Calculated properties

Calculations on a sheet of Sn2SeS3 (space group P-3m1) (2 layers) with PBE+D3(BJ) yield an electron affinity of 5.3 eV.

With rigid-ion Morse (force field), we obtain for the (100) surface of SnZrSr₂O₆ (space group I4/m, No. 87) (5.8 Å slab) a γ_surf of 1.6 J m⁻².

Calculations on tantalum replacing vanadium (Ta(V)) in D022 Al₃V (doped with 11.1% tantalum) with r²SCAN yield an average DOS within approximately ±0.4 eV of the Fermi level of 0.197 states/eV per atom.

With r²SCAN, we obtain for the (111) surface of face-centered cubic Au (7.1 Å slab) a calculated band gap of 0.0 eV. When bulk Au (Fm-3m) is measured, the band gap is 0 eV (a metal, no gap).

Calculations on TaMoSSe3 (space group P3m1) with PBE (remark: doubtful) yield an average DOS within approximately ±0.4 eV of the Fermi level of 0.355 states/eV per atom.

Calculations on galena (PbS) (space group Fm-3m) with PBEsol yield a V/N of 26 Å³/atom. In experiments on it, the volume is 25.91 Å³/atom (150 K, diffraction).

With rev-vdW-DF2, we obtain for a two-dimensional (2D) nanosheet of Ge₂SSe (space group Pmc2₁, No. 26) (1 ML) an ionization potential (IP) of 4.8 eV. In the lab, Ge2SSe (alloy, Pnma) shows an ionisation energy of 5.6 eV (XPS).

With r²SCAN, we obtain for Cd substituting for Ga (next to 1 P and 3 Sb) in Ga2PSb (space group R3m) (12.5% Cd) an average DOS within approximately ±0.4 eV of the Fermi level of 0.144 states/eV per atom.

With PBEsol, we obtain for the (110) surface of zinc blende AlN (9.3 Å slab) a nearest-neighbor distance averaged over all atoms of 1.847 Å, a height difference between the highest and lowest nuclei in the film of 7.718 Å and a shortest interatomic distance d_min of 1.787 Å.

With BLYP, we obtain for the (010) surface of Nb₂SC (space group Imm2, No. 44) (9.5 Å slab) a WF of 3.8 eV.

Calculations on iodine replacing tellurium (I(Te)) (site 2 of 4) in WNbTe₄ (space group Cm, No. 8) (substituted fraction x = 1/24) with LDA (remark: doubtful: the average over energy may be far from the value at the Fermi level itself, and can even change the other way) yield an average DOS within approximately ±0.4 eV of the Fermi level of 0.437 states/eV per atom.

With vdW-DF-C09, we obtain for WSiC₂ (space group P3m1, No. 156) an average DOS within approximately ±0.4 eV of the Fermi level of 0.343 states/eV per atom.

With PET-MAD-S 1.6 (machine-learned potential), we obtain for the (001) surface of rock salt VC (14.6 Å slab) a γ_surf of 1.3 J m⁻². Experimentally, VC (Fm-3m) has a mean surface energy of 1.35 J/m².

Calculations on ScZnAlO4 (space group R3m) with rigid-ion Morse (force field) (remark: without LO-TO splitting) yield an ω_max(Γ) of 795 1/cm.

With PBE0@PBE, we obtain for the (001) surface of orthorhombic BaBr₂ (space group Pnma, No. 62) (4.9 Å slab) a calculated band gap of 7.0 eV.

Calculations on bismuth replacing tellurium (Bi(Te)) (site 2 of 2) in Mg₄S₃Te (space group Pm, No. 6) (substituted fraction x = 1/4) with r²SCAN yield a lattice constant a of 9.822 Å, a b of 4.076 Å, a length of lattice vector c of 10.06 Å, a doped-site bond distance d_avg, averaged over the 4 nearest neighbours of 2.839 Å and an atomic volume change ΔΩ/Ω_0 of 0.263 %.

With r²SCAN, we obtain for the (110) surface of ZrSi2-type HfSi₂ (7.1 Å slab) a WF of 3.2 eV. As measured, HfSi2 (Cmcm) has a work function of 4.51 eV (298 K).

With PBE, we obtain for the (001) surface of TiHfSi₄ (space group P2/c, No. 13) (12.2 Å slab) an average DOS within approximately ±0.2 eV of the Fermi level of 0.491 states/eV per atom.

With PBEsol, we obtain for a neutral hafnium-on-titanium antisite (Hf(Ti)) in TiHfO₄ (space group I-4m2, No. 119) (-1.6% biaxial strain in the (001) plane, 30-atom supercell) an average outward movement of the atoms coordinating the defect site of 0.081 Å and a maximum host-atom displacement of 0.100 Å.

Calculations on the (010) surface of Ge₄Si₃C (space group Cm, No. 8) (5.6 Å slab) with PBEsol yield an average DOS within approximately ±0.2 eV of the Fermi level of 0.134 states/eV per atom.

With TPSS, we obtain for the (001) surface of BiS₂ (space group C2/m, No. 12) (4.4 Å slab) an ionization potential (IP) of 5.6 eV.

Calculations on copper replacing magnesium (Cu(Mg)) in Cd₃MgS₄ (space group R3m, No. 160) (substituted fraction x = 1/4) with PBEsol yield a substitution energy E_sub of 3.3 eV.

Calculations on InTlP₂ (space group R3m, No. 160) with SevenNet-l3i5 (machine-learned potential) yield a lowest zone-center optical phonon frequency (negative if imaginary) of 51.70 1/cm.

With PBEsol, we obtain for NbTaSe₈ (space group P422, No. 89) a DOS(E_F) of 0.257 states/eV per atom.

With PBEsol, we obtain for the (001) surface of tetragonal WSi2 (space group I4/mmm) (7.9 Å film) an average DOS within approximately ±0.2 eV of the Fermi level of 0.607 states/eV per atom.

Calculations on the (010) surface of Hf2Ti2CN (space group Cmmm) (7.6 Å film) with PBE yield an average DOS within approximately ±0.2 eV of the Fermi level of 1.018 states/eV per atom.

With PBE+D3(BJ), we obtain for In4PAs2Sb (space group Pmm2) a formation energy of -0.1 eV/atom.

Calculations on the (11-20) surface of AlGaIn₂P₄ (space group P3m1, No. 156) (4.0 Å slab) with PBE yield a nearest-neighbor distance averaged over all atoms of 2.387 Å, a height difference between the highest and lowest nuclei in the film of 2.708 Å and a shortest interatomic distance d_min of 2.310 Å.

With rev-vdW-DF2, we obtain for a two-dimensional (2D) nanosheet of BN (space group Fmm2, No. 42) (4L) a harmonic mean of the directional hole effective masses of 0.727 mₑ.

Calculations on the (100) surface of GaIn₄Sb₅ (space group Imm2, No. 44) (9.1 Å slab) with PW91 (remark: doubtful: it includes the strain energy of another functional's geometry) yield a γ_surf of 0.4 J m⁻².

With optB88-vdW, we obtain for Bi3SbS2Te2Se2 (space group Cm) (remark: doubtful: it includes the strain energy of another functional's geometry) a formation energy of -0.3 eV/atom.

With PBE0@PBE, we obtain for the (110) surface of MgCdTe2 (space group I-42d) (11.4 Å film) an electron affinity of 3.1 eV.